Computed values

In4Se3S in P3m1 was studied in PBE+D3(BJ) (remark: without LO-TO splitting), where its highest optical phonon frequency at Γ equals 262 cm⁻¹.
Sc2GaN3 in P-3m1 (-0.5% biaxial strain in the (0001) plane) was studied in DFT-PBEsol (remark: without LO-TO splitting), where its highest optical phonon frequency at Γ equals 656 cm⁻¹.
Measurements on unstrained BP (zinc blende, F-43m) find a highest zone-centre phonon of 794 cm⁻¹ (300 K, Raman scattering). Within GFN1-xTB (tight binding), wurtzite BP in P63mc (+1% biaxial strain in the (0001) plane) (remark: without LO-TO splitting) is found to have a highest optical phonon frequency at Γ of 777 cm⁻¹.
Within DFT-PBE, fct CoPt (remark: without LO-TO splitting) is found to have a highest optical phonon frequency at Γ of 207 cm⁻¹.
Within MACE-MPA-0 (machine-learned potential), thortveitite-type yttrium disilicate (under uniaxial strain of +1.5% in the [010] direction) (remark: without LO-TO splitting) is found to have a highest optical phonon frequency at Γ of 1036 cm⁻¹.
InGaAsP in Pmm2 was studied in PET-OMat-S (machine-learned potential) (remark: without LO-TO splitting), where its highest optical phonon frequency at Γ equals 306 cm⁻¹.
AuPdSn2 in P-31m was studied in MACE-MPA-0 (machine-learned potential) (remark: without LO-TO splitting), where its highest optical phonon frequency at Γ equals 183 cm⁻¹.
Re2Zn in I4/mmm (constrained to the Re2Al lattice) was studied in DFT-PBE (remark: without LO-TO splitting), where its highest optical phonon frequency at Γ equals 222 cm⁻¹.
When Se (P3221) is measured, the highest zone-centre phonon is 236 cm⁻¹ (chain-structured selenium, powder, Raman spectroscopy). trigonal Se in P3221 was studied in PBE+D3 (remark: without LO-TO splitting), where its highest optical phonon frequency at Γ equals 207 cm⁻¹.
Within MACE-MPA-0 (machine-learned potential), BaSrHfSnO6 in Pmmm (remark: without LO-TO splitting) is found to have a highest optical phonon frequency at Γ of 728 cm⁻¹.
SnWO5 in Pm was studied in PET-OMat-S (machine-learned potential) (remark: without LO-TO splitting), where its highest optical phonon frequency at Γ equals 841 cm⁻¹.
zinc silicon nitride in R3m ((0001) plane strained biaxially by +1.5%, remaining dimensions unchanged) was studied in DFT-PBE (remark: without LO-TO splitting), where its highest optical phonon frequency at Γ equals 963 cm⁻¹.
Within DFT-PBEsol, Zr3SiO8 in P-43m (remark: without LO-TO splitting) is found to have a highest optical phonon frequency at Γ of 805 cm⁻¹.
In experiments on Ge (P63/mmc), the highest zone-centre phonon is 299 cm⁻¹ (4-layer polytype, powder, Raman). Within DFT-PBE, hexagonal-diamond germanium in P6_3/mmc (remark: without LO-TO splitting) is found to have a highest optical phonon frequency at Γ of 283 cm⁻¹.
ZnSnN2 in R-3m was studied in DFT-PBEsol (remark: without LO-TO splitting), where its highest optical phonon frequency at Γ equals 547 cm⁻¹.
TaWMoP3 in Cm was studied in PET-MAD-S 1.6 (machine-learned potential) (remark: without LO-TO splitting), where its highest optical phonon frequency at Γ equals 396 cm⁻¹.